Sc3Si5 (No. 157), neutral Sc_i center, 24-atom supercell, Sc-rich conditions by hybrid DFT (HSE06) (remark: doubtful: it includes the strain energy of another functional's geometry) → formation energy 1.83 eV
In3Sc2Y2N7 (No. 160), neutral V_In center (site 1 of 3), 42-atom supercell, elemental reference states by WC (remark: doubtful: it includes the strain energy of another functional's geometry) → formation energy 5.29 eV
MgLiFrTe2 (No. 119), (100)-oriented surface, t_film = 13.9 Å by DFT (r2SCAN) → ionization energy 4.79 eV
PdCu4 (C2/m) by DFT (PBEsol) → density of states within about 0.4 eV of the Fermi level 0.328 states/eV per atom
Mo4W4SeSTe14 (No. 1) by rev-vdW-DF2 → volume 24.9 Å³ per atom
Cr2CeCSi2 (No. 123) by DFT (r2SCAN) → lattice constant a 3.970 Å, lattice constant c 5.245 Å; vs experimental value: a = 4.019, c = 5.29 Å (polycrystal, powder XRD)
NbMnCdZnO6 (No. 1) by PBEsol+DMFT → calculated band gap 2.05 eV
Ir3Ta (No. 166) by rev-vdW-DF2 → density of states within about 0.4 eV of the Fermi level 0.409 states/eV per atom
IrLiK3O4 (No. 15), neutral V_Li center, 36-atom host supercell by DFT (PBEsol) → net spin moment of the cell 11 μB, largest spin moment on one atom 1.285 μB
Y4CuSn8 (Pmm2), La substituting for Y (site 2 of 4), 1 in 8 by DFT (PBEsol) → density of states within about 0.4 eV of the Fermi level 0.379 states/eV per atom
SnSi4C5 (No. 8), Al_Si center (site 1 of 4), 1-in-12 replacement by DFT (r2SCAN) → substitution energy 1.26 eV
H3OBr (R3m), sheet, 3 layers by HSE06+D3 → electron effective mass 0.50 electron masses
Zn2AuNi3 (No. 123), (110)-oriented surface, t_film = 4.0 Å by optPBE-vdW → density of states within about 0.2 eV of the Fermi level 0.645 states/eV per atom
Al2Cu3Ag (No. 156), (11-20)-oriented surface, t_film = 6.9 Å by DFT (r2SCAN) → work function 4.28 eV
AlGaP2 (No. 11), (001)-oriented surface, t_film = 12.9 Å by PET-OMAD-S (machine-learned potential) → surface energy 0.46 J/m²
In2MgPo4 (No. 121), (101)-oriented surface, t_film = 5.7 Å by DFT (PBEsol) → surface energy 0.24 J/m²
W2S3Te (No. 12), isolated sheet, thickness 1 layer by BEEF-vdW → calculated smallest direct gap 1.609 eV
ScAsO3 (R3m) by SOGGA11 → bulk modulus 65 GPa
Zn8Se3Te5 (P3m1), Cl substituting for Te (site 5 of 5), 1 in 15 by r2SCAN+rVV10 (remark: doubtful: it includes the strain energy of another functional's geometry) → substitution energy 0.49 eV
AlCu2Ni3 (No. 164), (0001)-oriented surface, t_film = 6.2 Å by hybrid DFT (HSE06) (remark: doubtful) → work function 4.95 eV
CaNi2Ga2, (100) film, about 8 Å thick, with Eu for the outermost Ca by HISS → magnetic moment 0.76 μB per atom
Al2In3N5 (No. 44), neutral In_i center, 30-atom supercell, elemental reference states by hybrid DFT (HSE06) (remark: doubtful: it includes the strain energy of another functional's geometry) → formation energy 8.17 eV
FeHf5Sb2 (No. 15), Mo_Fe center, 1-in-4 replacement by DFT (PBEsol) → substitution energy 0.88 eV
PdNbZr2 (No. 123) by DFT (r2SCAN) → lattice constant a 3.371 Å, lattice constant c 6.804 Å
AlGa2Ta (No. 139), (100)-oriented surface, t_film = 7.6 Å by PET-OMAD-S (machine-learned potential) → surface energy 1.67 J/m²
VSc2C2 (No. 15), (010)-oriented surface, t_film = 9.7 Å by WC → work function 1.88 eV
In6Cu3Co (No. 156), (11-20)-oriented surface, t_film = 6.7 Å by DFT (r2SCAN) → mean distance to the nearest neighbour 2.630 Å, distance between the film's outermost nuclei 5.034 Å, shortest distance between two atoms 2.537 Å
Ir3Fe (No. 221), Cd_Fe center, 1-in-8 replacement by SevenNet-0 (machine-learned potential) → substitution energy 1.29 eV
Zr4C3O (No. 65), neutral H_i center, 32-atom host supercell by SCAN+rVV10 → density of states within about 0.4 eV of the Fermi level 0.238 states/eV per atom
Cd8SSe3Te4 (No. 156) by hybrid DFT (HSE06) → calculated widest gap near the Fermi level 1.010 eV, calculated gap between filled and empty levels 1.010 eV
Sn6Si3Ge (No. 8) by PET-OMAD-S (machine-learned potential) → volume 28.3 Å³ per atom
ScLuB2O6 (No. 148), neutral V_Lu center, 40-atom host supercell by r2SCAN+D3(BJ) → net spin moment of the cell 3 μB, largest spin moment on one atom 0.229 μB